DFT-r2SCAN gives NbPt6Ga (P4/mmm) a volume of 15.4 Å³/atom.
vdW-DF3-opt2 gives HgCs (Pm-3m, No. 221) a volume of 44.2 Å³/atom.
DFT-r2SCAN predicts that In₃CuAgNi₃ (Pmm2, No. 25) has a volume of 15.8 Å³/atom.
DFT-PBEsol predicts that Pd₅Cu₂ (C2/m, No. 12) has a volume of 13.7 Å³/atom.
PET-OMat-S (machine-learned potential) gives Ni₂MnAs (P4/mmm, No. 123) a volume of 12.1 Å³/atom.
PET-MAD-S 1.6 (machine-learned potential) predicts that Al₂ZnO₄ spinel (Fd-3m, No. 227) (+3.6% (111) biaxial strain) has a volume of 9.9 Å³/atom. When unstrained Al2ZnO4 (Fd-3m) is measured, the volume is 9.46 Å³/atom (diffraction).
SevenNet-l3i5 (machine-learned potential) predicts that PtCo₄Ti (F-43m, No. 216) (-1.5% (111) biaxial strain) has a volume of 12.3 Å³/atom.
GFN1-xTB (tight binding) predicts that B20 CoSi (P2₁3, No. 198) (-1% axial strain in the [111] direction) has a volume of 11.5 Å³/atom.
PET-OMat-S (machine-learned potential) gives AlInSbAs (R3m, No. 160) a volume of 29.9 Å³/atom.
vdW-DF-C09 gives C₂₂H₁₄ (P-1, No. 2) (remark: doubtful: it relaxed to a cell whose proportions differ from the given one's by over 8%) a volume of 8.6 Å³/atom. Measurements on it find a volume of 9.61 Å³/atom (103 K, diffraction).
DFT-PBEsol predicts that Co₂Ru₃Ni (Amm2, No. 38) (+4.5% (100) biaxial strain) has a volume of 12.6 Å³/atom.
HSE06+D3 predicts that SnZr₂S₆ (P-3m1, No. 164) (-3.6% (0001) biaxial strain) has a volume of 22.0 Å³/atom.
DFT-HSE06 gives CdMg3S4 (I-42m) a volume of 23.3 Å³/atom.
DFT-r2SCAN predicts that NpTe (Pm-3m) has a volume of 27.8 Å³/atom.
PET-OMAD-S (machine-learned potential) predicts that Co₃MoW₂ (Pmm2, No. 25) (P = 6 GPa) has a volume of 12.6 Å³/atom.
r2SCAN+D3(BJ) gives AuSe₂Br₆ (P-1, No. 2) (P = 1 GPa) a volume of 29.1 Å³/atom.
DFT-HSE06 gives Ga₂Ba₃O₆ (R-3c, No. 167) a volume of 18.1 Å³/atom.
DFT-PBEsol predicts that AuCuZn2 (Pmmn) has a volume of 13.9 Å³/atom. Experiment gives AuCuZn2 (Fm-3m) a volume of 14.38 Å³/atom (diffraction).
HSE12s gives CoRu₃WSi₅ (P4mm, No. 99) a volume of 12.0 Å³/atom.
AM05 gives KNa4Cl5 (Immm) a volume of 24.8 Å³/atom.
SevenNet-l3i5 (machine-learned potential) gives Ni₂PdSi₂ (I4/mmm, No. 139) a volume of 13.0 Å³/atom.
BEEF-vdW predicts that MoSrS₃ (Pm-3m, No. 221) (P = 1.5 GPa) has a volume of 21.6 Å³/atom.
DFT (LDA) predicts that GeSe (P6₃/mmc, No. 194) (+2.4% (10-10) biaxial strain) has a volume of 21.7 Å³/atom. Experiment gives unstrained GeSe (Pnma) a volume of 22.91 Å³/atom (diffraction).
MACE-MPA-0 (machine-learned potential) gives Cr₃WNb₄N₄ (Amm2, No. 38) (+1% axial strain in the [100] direction) a volume of 11.6 Å³/atom.